Simulation summary

Crystal & Symmetry & Method & Calculated energy band gap [eV] & experiment \\
\hline
Cs$_{2}$Ba$_{2}$Te$_{3}$ & I2$_{1}$3 & HSE & 2.78 & - \\
gallium monoselenide & C2/m & HSE & 2.16 & GaSe (hexagonal layered, P-6m2): band gap = 2.01 eV (300 K, photoluminescence) \\